Calculations on CaAu₄In₂ [I4/mmm] with PET-OMat-S (machine-learned potential) yield a volume of 21.3 Å³ per atom.
Experiment gives unstrained PdSe2 (Pbca) a volume of 21.20 Å³/atom (diffraction). Calculations on 1T-PdSe2 [P-3m1] (+1.2% uniaxial strain along [0001]) with HSE yield a volume of 20.4 Å³ per atom.
Calculations on InAl₃PAs₃ [Pmm2] (uniaxial [001] strain of -2.4%) with HSE yield a volume of 23.3 Å³ per atom.
Calculations on Ti₅VAg₈ [Cmmm] (+1.2% (001) biaxial strain) with SevenNet-0 (machine-learned potential) (remark: not the ground state) yield a volume of 17.6 Å³ per atom.
With SevenNet-l3i5 (machine-learned potential), we obtain for Ru₃RhCo₆ [P3m1] (uniaxial [1-100] strain of +4.5%) a volume of 12.7 Å³ per atom.
With r²SCAN, we obtain for CeIrAl₄Ge₂ [P4/mmm] a volume of 18.6 Å³ per atom.
With r²SCAN, we obtain for In₄AsSb₃ [Fmm2] a volume of 33.5 Å³ per atom.
Calculations on Au₃Al [I4/mcm] with MACE-MPA-0 (machine-learned potential) yield a volume of 17.4 Å³ per atom.
Experiment gives UCdO4 (Cmmm) a volume of 14.09 Å³/atom (diffraction). Calculations on rhombohedral UCdO₄ with GGA-PBEsol yield a volume of 12.4 Å³ per atom.
Calculations on LaSe₂ [P4/nmm] with r2SCAN-L (remark: doubtful: the cell isn't fully relaxed) yield a volume of 25.8 Å³ per atom.
With r²SCAN, we obtain for CdZn3Se3Te [Ima2] a volume of 25.6 Å³ per atom.
With GGA-PBEsol, we obtain for Ti₂Cu₂Co₂ZnAl [P-4m2] a volume of 12.5 Å³ per atom.
With r2SCAN+D3(BJ), we obtain for K₂Ti₄O₉ [C2/m] (8 GPa) a volume of 12.0 Å³ per atom.
Experiment gives unstrained Ni (Fm-3m) a volume of 10.94 Å³/atom (diffraction). Calculations on Ni (uniaxial [111] strain of +0.75%) with GGA-PBEsol yield a volume of 10.4 Å³ per atom.
Measurements on KSnS2 (R-3m) find a volume of 24.89 Å³/atom (diffraction). With r²SCAN, we obtain for KSnS2 [R-3m] a volume of 25.5 Å³ per atom.
Calculations on W3Mo3Pt2 [P-4m2] (+2.4% biaxial strain in the (001) plane) with PET-OMat-S (machine-learned potential) yield a volume of 15.9 Å³ per atom.